According to HSE, Ti₄Ge₂SnPb [P2/m, #10] (remark: without LO-TO splitting) has a highest optical phonon frequency at Γ of 311 cm-1.

According to HSE, NbBiO₄ [C2/c, #15] (-0.75% equibiaxial strain in (010)) has a computed smallest valence-to-conduction band gap at the same k-point of 3.864 eV, an E(ε) − E(0) of 1.577 meV/atom and an average in-plane stress (tensile positive) of -2.305 GPa. In experiments on unstrained NbBiO4 (P-1), the band gap is 3.36 eV (powder, diffuse reflectance).